CuLiK₂Te₂ (space group P4̄m2, tetragonal) by r²SCAN+rVV10 => V/N 27.6 Å³ per atom
InI (space group Fm-3m) by r2SCAN => V/N 42.4 Å³ per atom; vs lab value: InI (Cmcm): volume = 37.20 Å³/atom (diffraction)